Computed values

[r2SCAN+rVV10] Tl₂CdGePo₄ (I-42m): bulk modulus B = 27 GPa
[DFT-r2SCAN] In₃CdAsTe₄ (P1): bulk modulus B = 29 GPa
[DFT-r2SCAN] Y3AlN2 (P63/mmc): bulk modulus B = 109 GPa
[r2SCAN+rVV10] CaInN (P4/nmm): bulk modulus B = 80 GPa
[DFT-r2SCAN] Al₇Cu₂Ca₃ (R-3m): bulk modulus B = 72 GPa
[DFT-r2SCAN] Ba3Al5 (P63/mmc): bulk modulus B = 36 GPa
[DFT-r2SCAN] HfAg3 (Pmmn): bulk modulus B = 127 GPa
[DFT-r2SCAN] Pt₄Fe (I4/m): bulk modulus B = 247 GPa
[DFT-r2SCAN] ordered ZrGe₀.₁₂₅Si₀.₈₇₅ (P-1): bulk modulus B = 147 GPa
[DFT-r2SCAN] BaRh2Zn3 (Cmcm): bulk modulus B = 85 GPa
[DFT (LDA)] ordered LaTe₀.₇₅S₀.₂₅ (R-3m): bulk modulus B = 71 GPa
[DFT-r2SCAN] cubic Laves phase LaAl2 (Fd-3m): bulk modulus B = 70 GPa [experiment: bulk modulus 69 GPa]
[DFT-r2SCAN] TiHfSb (Pnma): bulk modulus B = 125 GPa
[DFT-PBEsol] RuNiSe₄ (P2₁/c): bulk modulus B = 127 GPa
[DFT-r2SCAN] Zr3TiO8 (P-43m): bulk modulus B = 229 GPa
[DFT-r2SCAN] Sc₂BC₂ (I4/mmm): bulk modulus B = 147 GPa
[r2SCAN+rVV10] TlTeF₅ (Pnma): bulk modulus B = 24 GPa
[DFT-PBEsol] B20 NiSi: bulk modulus B = 201 GPa [experiment: bulk modulus 161 GPa (powder, diamond anvil cell XRD at room temperature)]
[DFT-r2SCAN] Ru₂LaSi₂ (I4/mmm): bulk modulus B = 126 GPa
[DFT-r2SCAN] ScLaS₃ (Pnma): bulk modulus B = 79 GPa
[DFT-r2SCAN] Nb₂ZrZnO₈ (C2/c): bulk modulus B = 133 GPa
[DFT-r2SCAN] Sn₂ZnBeAs₄ (I-4): bulk modulus B = 65 GPa
[DFT-r2SCAN] MnCrP₂ (Pmc2₁): bulk modulus B = 74 GPa
[DFT-r2SCAN] CuNdTe₂ (P2₁/c): bulk modulus B = 53 GPa